DFT results

crystal & space group & method & remark & result & experimental value \\
\hline
Fe$_5$Pd$_7$ & No. 12 & MEAM (force field) & - & shear modulus (Hill average) 44.43 GPa; Young's modulus (Hill average) 122.5 GPa; Poisson's ratio (Hill average) 0.379; longitudinal speed of sound in a polycrystal 4.711 km/s; transverse speed of sound in a polycrystal 2.081 km/s; elastic Debye temperature 291.5 K & - \\
AgHg2TlS4 & I-42m & DFT-PBEsol & - & shear modulus (Hill average) 15.04 GPa; Young's modulus (Hill average) 41.59 GPa; elastic constant C11 69.42 GPa; elastic constant C12 54.05 GPa; elastic constant C13 53.55 GPa & - \\
TiSn3S3Se5 & Pm & PET-OMat-S+D3(BJ) (machine-learned potential) & - & shear modulus (Hill average) 17.29 GPa; Young's modulus (Hill average) 44.34 GPa; Poisson's ratio (Hill average) 0.282 & - \\
Hg$_2$SiS$_4$ & No. 121 & DFT-PBEsol & - & shear modulus (Hill average) 14.83 GPa; Young's modulus (Hill average) 39.01 GPa; elastic constant C11 46.06 GPa; elastic constant C12 24.35 GPa; elastic constant C13 32.13 GPa & - \\
Ba$_3$SrO$_4$ & No. 38 & MACE-MPA-0 (machine-learned potential) & - & shear modulus (Hill average) 12.75 GPa; Young's modulus (Hill average) 35.24 GPa; highest zone-centre vibration of the computed cell 391.8 cm⁻¹; Poisson's ratio (Hill average) 0.382; longitudinal speed of sound in a polycrystal 3.949 km/s; transverse speed of sound in a polycrystal 1.726 km/s & - \\
Hg$_3$Zn$_3$Se$_3$STe$_2$ & No. 8 & PET-OMat-S (machine-learned potential) & - & shear modulus (Hill average) 17.78 GPa; Young's modulus (Hill average) 47.06 GPa; highest zone-centre vibration of the computed cell 265.9 cm⁻¹; energy of mixing from Hg3Zn3Se4Te2 and Hg3Zn3S4Te2 in the Cm structure -3.285 meV/atom; Poisson's ratio (Hill average) 0.323; longitudinal speed of sound in a polycrystal 3.253 km/s & - \\
YNi$_2$Al$_2$ & No. 139 & PET-OMat-S (machine-learned potential) & - & shear modulus (Hill average) 29.39 GPa; Young's modulus (Hill average) 80.61 GPa; elastic constant C11 141.8 GPa; elastic constant C12 67.37 GPa; elastic constant C13 97.48 GPa; elastic constant C33 140.2 GPa & - \\
Ti$_3$MoCo$_2$ & No. 123 & MACE-MPA-0 (machine-learned potential) & - & shear modulus (Hill average) 47.50 GPa; Young's modulus (Hill average) 130.0 GPa; elastic constant C11 246.0 GPa; elastic constant C12 139.6 GPa; elastic constant C13 117.7 GPa; elastic constant C33 242.6 GPa & - \\
Zn$_2$TiSnO$_6$ & No. 146 & rigid-ion Morse (force field) & - & shear modulus (Hill average) 100.9 GPa; Young's modulus (Hill average) 257.8 GPa; energy of mixing from ZnTiO3 and ZnSnO3 in the R3c structure 0.620 meV/atom; Poisson's ratio (Hill average) 0.277; longitudinal speed of sound in a polycrystal 7.276 km/s; transverse speed of sound in a polycrystal 4.040 km/s & - \\
In2Al4P5As & P3m1 & DFT-PBEsol & - & shear modulus (Hill average) 38.35 GPa; Young's modulus (Hill average) 98.72 GPa; elastic constant C11 132.5 GPa; elastic constant C12 54.87 GPa & - \\
Mg4Pt4Zn3In & P-43m & SevenNet-l3i5 (machine-learned potential) & - & shear modulus (Hill average) 7.91 GPa; Young's modulus (Hill average) 23.02 GPa; highest zone-centre vibration of the computed cell 214.3 cm⁻¹; energy of mixing from MgPtIn and MgPtZn in the F-43m structure 9.412 meV/atom; Poisson's ratio (Hill average) 0.456; longitudinal speed of sound in a polycrystal 3.412 km/s & - \\
SrZrPd$_2$ & No. 123 & MACE-MPA-0 (machine-learned potential) & - & shear modulus (Hill average) 29.89 GPa; Young's modulus (Hill average) 77.80 GPa; elastic constant C11 110.1 GPa; elastic constant C12 58.53 GPa; elastic constant C13 35.95 GPa; elastic constant C33 109.1 GPa & - \\
Hf3AuN & Pm-3m & PET-OMat-S (machine-learned potential) & - & shear modulus (Hill average) 74.94 GPa; Young's modulus (Hill average) 196.2 GPa; elastic constant C11 300.1 GPa; elastic constant C12 106.8 GPa; elastic constant C44 63.16 GPa; Poisson's ratio (Hill average) 0.309 & - \\
manganese(II) aluminate spinel & - & DFT (r2SCAN) & not the ground state & shear modulus (Hill average) 84.48 GPa; Young's modulus (Hill average) 222.6 GPa; elastic constant C11 275.4 GPa; elastic constant C44 113.8 GPa; largest spin moment on one atom 4.460 μB; transverse speed of sound in a polycrystal 4.500 km/s & shear modulus 88.7 GPa (single crystal, Brillouin scattering), C11 271.3 GPa (single crystal, Brillouin scattering), C44 124.9 GPa (single crystal, Brillouin scattering), ordered moment 3.58 μB (spinel, for Mn, 4.2 K, tetrahedral site, inversion 0.042, not corrected for inversion, neutron diffraction) \\
Au$_3$Ag$_4$ & No. 12 & PET-OMat-S (machine-learned potential) & - & shear modulus (Hill average) 16.09 GPa; Young's modulus (Hill average) 45.86 GPa; Poisson's ratio (Hill average) 0.425; longitudinal speed of sound in a polycrystal 3.050 km/s; transverse speed of sound in a polycrystal 1.100 km/s; elastic Debye temperature 141.3 K & - \\
Ir$_8$AgPtCu$_2$ & No. 44 & PET-OMat-S (machine-learned potential) & - & shear modulus (Hill average) 94.09 GPa; Young's modulus (Hill average) 251.7 GPa; highest zone-centre vibration of the computed cell 216.8 cm⁻¹; energy of mixing from Ir4AgCu and Ir4PtCu in the Amm2 structure -2.613 meV/atom; Poisson's ratio (Hill average) 0.338; longitudinal speed of sound in a polycrystal 4.521 km/s & - \\